Calculated properties

Within r2SCAN, the (1 1 -1) surface of MgMn2N2 (magnesium manganese nitride) (space group C2/m, monoclinic) is found to have a γ_surf of 1.69 J/m².
Within r2SCAN, HfVCrC (space group P4/nmm) is found to have a mean atomic volume of 13.4 Å^3/atom.
Within r2SCAN, Fe5Al8 (space group I-43m) is found to have a modulus of elasticity in shear of 55 GPa and a Young's modulus of 144 GPa.
The (10-10) surface of MnGe (manganese germanide) (space group P63/mmc, hexagonal) was studied in r2SCAN, where its work function equals 4.71 eV.
TiO2 (titanium oxide) (space group C2/c, monoclinic) was studied in HSE06, where its calculated energy gap equals 5.20 eV. Experiment gives TiO2 (phase not stated) a band gap of 3.0 eV (298 K).
Within r2SCAN, the (110) surface of SrLaAlTiO6 (space group F-43m) is found to have a valence band maximum below the vacuum level of 6.46 eV.
Cu4FeGa3Rh2O11 (space group P3m1, trigonal) was studied in r2SCAN+U, where its ΔE vs. competing phases equals 36 meV atom⁻¹.
Within r2SCAN+rVV10, zinc-blende AlAs (space group F-43m, cubic) is found to have a mean atomic volume of 22.7 Å^3/atom. As measured, it has a volume of 22.67 Å³/atom (diffraction).
Within PBEsol, the (0 0 1) surface of MnTh2N3 (manganese thorium nitride) (space group Immm, orthorhombic) is found to have a γ_surf of 1.50 J/m².
Within r2SCAN, Ba3La2Sb4 (barium lanthanum antimonide) (space group R3, rhombohedral) is found to have a net spin moment of 0.00 Bohr magnetons per atom.
Within r2SCAN+rVV10, CsRb2AuPb2Sn2(1 1 0) (space group Pmmn, orthorhombic) is found to have a valence band maximum below the vacuum level of 2.40 eV.
Within r2SCAN+rVV10, δ-FeSe is found to have a maximum local magnetic moment of 3.26 μB, a spontaneous magnetization of 0.00 T, an abs(P(EF)) of 0.00 % and an E(lowest non-FM order) − E(FM) of -169.5 meV per magnetic atom.
cotunnite-type CaF2 was studied in an optimally tuned hybrid (PBE-based), where its calculated smallest vertical gap minus fundamental gap at the optimally tuned hybrid level equals 0.00 eV, its tuned SR EXX fraction equals 44.0 % and its spatial spread of the Wannier orbital on which the hybrid functional is tuned equals 0.64 Å².
GeSb2Se6 (space group C2/c, monoclinic) was studied in r2SCAN+rVV10, where its mean atomic volume equals 29.4 Å^3/atom.
Within diffusion Monte Carlo on cohesion (with LDA's fixed nodes), Be2SeS (space group I-42d, tetragonal) is found to have a DMC atomization energy per atom of 4.18 eV/atom.
Within r2SCAN+DMFT at 600 K with a fixed double counting, paramagnetic, Pd2CoGe (palladium cobalt germanide) (space group I4/mmm, tetragonal) (double counting: fixed, bands: r2scan, kelvin: 600) is found to have a DMFT bandgap Eg in the PM phase of 0.0 eV, a largest PM-state long-lived site magnetic moment along one axis calculated with DMFT of 1.26 μB and a largest single-axis instantaneous local moment from dynamical mean-field theory of 1.71 μB.
Ni4Si3 (nickel silicide) (space group I-43d, cubic) was studied in r2SCAN, where its net spin moment equals 0.00 Bohr magnetons per atom.
Within PBEsol+DMFT at 600 K with a fixed double counting, paramagnetic, Sc6V6C2NH (space group Ima2) (double counting: fixed, bands: pbesol, kelvin: 600) is found to have a DMFT bandgap Eg in the PM phase of 0.0 eV, a largest PM-state long-lived site magnetic moment along one axis calculated with DMFT of 1.90 μB and a largest single-axis instantaneous local moment from dynamical mean-field theory of 2.58 μB.
Within HSE06, Ba2SnTcO6 (barium tin technetium oxide) (space group P4/mmm, tetragonal) is found to have a maximum local magnetic moment of 1.63 μB, a spontaneous magnetization of 0.00 T and an E(lowest non-FM order) − E(FM) of -311 meV per magnetic atom.
Within r2SCAN+rVV10, TlGaSe2 (space group I-4m2) (remark: the crystal is unstable) is found to have an exothermicity of the O2 uptake reaction of 4.79 eV per molecule.
Within r2SCAN, V3Fe3Sn4 (space group P3m1) is found to have a net spin moment of 0.80 Bohr magnetons per atom.
Within r2SCAN+rVV10, Tl4SnS3 (thallium tin sulfide) (space group P21/c, monoclinic) is found to have an E_f of -0.41 eV/atom.
Within r2SCAN, BaRh2Si2 (space group I4/mmm) is found to have a net spin moment of 0.00 Bohr magnetons per atom.
Within r2SCAN+rVV10, TaFe2As3 (tantalum iron arsenide) (space group Pmn21, orthorhombic) is found to have a calculated energy gap of 0.00 eV.
Within r2SCAN, intermetallic SrCr3Ga5 (space group P4/nmm, tetragonal) is found to have an E_f of -0.24 eV/atom.
CuMnOSe (space group Pmmn, orthorhombic) was studied in HSE06+D3, where its E_f equals -0.95 eV/atom.
Within HSE06, Co2O(PO4) (space group C2/c, monoclinic) is found to have a calculated energy gap of 2.03 eV.
Ge2WO5 (space group Cc) was studied in r2SCAN, where its E_f equals -1.78 eV/atom.
Within r2SCAN, SrMoO3 (space group P63/mmc) is found to have a net spin moment of 0.00 Bohr magnetons per atom.
CaMg4Te5 (space group P63/mmc) was studied in r2SCAN+rVV10, where its net spin moment equals 0.00 Bohr magnetons per atom.
Y5C (space group C2/m) was studied in r2SCAN, where its E_f equals -0.18 eV/atom.
LiFe2O3 (lithium iron oxide) (space group Pnna, orthorhombic) was studied in r2SCAN+U, where its maximum local magnetic moment equals 3.71 μB, its spontaneous magnetization equals 0.00 T and its E(lowest non-FM order) − E(FM) equals -172 meV per magnetic atom.